Simulation summary

crystal  space group  case  functional  remark  result
Ga₄SiS₄  No. 205  -  r²SCAN  -  DOS effective mass of electrons mde 2.73 m_0; hole density-of-states effective mass 2.15 m_0; smallest splitting between the lowest and next conduction bands near the conduction band minimum 0.00 eV; minimum directional electron effective mass 0.85 m_0; heaviest principal electron mass 0.85 m_0; splitting between the spin-up and spin-down conduction band minima 0.00 eV
magnesium iron oxide (Mg₆FeO₈)  No. 225  -  r²SCAN+U  -  formation energy per atom -2.71 eV per atom
yttrium tantalum nitride (YTa₂N₄)  No. 63  (001) facet  r²SCAN  -  specific surface energy 1.87 J/m^2
cobalt aluminum boride (Co₃Al₂B₂)  No. 65  -  r²SCAN  -  net magnetic moment μ 0.32 μ_B/atom
Y₂MnSbO₇  No. 74  ion: O, by: vacancy, directions: 3  a search for hops corrected in HSE06 (with a learned potential, which alone relaxed some or all structures)  here with no correction for the supercell's size  HSE06 migration energy for three-dimensional vacancy-mediated O diffusion 1.57 eV
Ag₃PS₄  No. 31  Co in an interstitial position  r²SCAN, against HSE06's band edges  -  donor depth below Ec 1.24 eV; acceptor energy level EA measured from the top of the valence band 2.00 eV; min(ET − EV, EC − ET) for the deepest defect level 1.01 eV
LaPtSn₂ intermetallic  No. 71  (105) facet  r²SCAN  -  molecular H₂ adsorption energy (DFT, r2SCAN) -0.17 eV
lanthanum zinc oxide (La₃ZnO)  No. 74  -  r²SCAN  -  formation energy per atom -1.36 eV per atom
Ca2WO5  P21/c  -  r²SCAN+U  -  modulus of rigidity (G) 63 GPa; Young's modulus 161 GPa
palladium gallium rhodium fluoride (PdGa₇Rh₈F₄₈)  No. 148  -  r²SCAN  -  formation energy per atom -2.24 eV per atom
barium aluminum phosphide (Ba₃Al₂P₄)  No. 62  (001) facet  r²SCAN  -  specific surface energy 0.69 J/m^2
K3GaTe3  P21/c  -  r²SCAN+rVV10  -  static permittivity εs in the screened Coulomb potential of a point charge 9.8
As3Te4  R-3m  -  r²SCAN+rVV10  -  formation energy per atom 0.07 eV per atom
CsFeO2  Fd-3m  start: r²SCAN  spin-polarised G0W0 from r²SCAN (with r²SCAN+U's spin-orbit coupling added)  -  r2SCAN+G0W0 band gap with SOC 4.23 eV; splitting between majority- and minority-spin CBMs in r²SCAN-based G0W0 with spin-orbit interaction 0.00 eV; E(lowest empty d) − E_CBM (G₀W₀/r²SCAN + SOC) 0.00 eV
LaRhIn intermetallic  No. 189  -  r²SCANh  -  V/N 23.1 Å^3/atom
YIrCd2  Cmcm  (010) surface  r²SCAN  -  specific surface energy 1.03 J/m^2
lanthanum cobalt silicide (LaCo₃Si₂)  No. 74  (011) facet, spin polarization neglected  r²SCAN  -  E_vac − EF 2.80 eV
Th₂NiRu intermetallic  No. 11  (10-1) facet, spin polarization neglected  r²SCAN  -  specific surface energy 1.24 J/m^2
tantalum telluride (Ta₃Te₂)  No. 115  -  r²SCAN+D4  -  V/N 24.3 Å^3/atom
zinc beryllium oxide (ZnBe₃O₄)  No. 121  -  a hybrid's calculation of manganese's light (HSE06 ΔSCF on r²SCAN+U's structure, scaled to measurement)  -  luminescence energy of divalent manganese 2.247 eV
Bi₂W₃O₁₀(TeO₃)₂  No. 15  F-on-O substitution  the study of a defect in HSE06 (with r²SCAN's lattice and size correction)  -  defect acceptor ionization energy EA − EV calculated with HSE06 3.32 eV; deepest defect energy level above the VBM or below the CBM, whichever is closer (DFT-HSE06) 1.01 eV; HSE06 donor transition level of the dopant below the conduction-band minimum 1.01 eV
yttrium aluminum carbide (YAlC)  No. 63  (130) facet  r²SCAN+D4  -  specific surface energy 1.48 J/m^2
potassium copper chloride (K₂CuCl₃)  No. 62  -  r²SCAN  -  bulk modulus B 23 GPa
Mn2GaC MAX phase  P63/mmc  (10-10) surface  r²SCAN  -  molecular N₂ adsorption energy (DFT, r2SCAN) -0.09 eV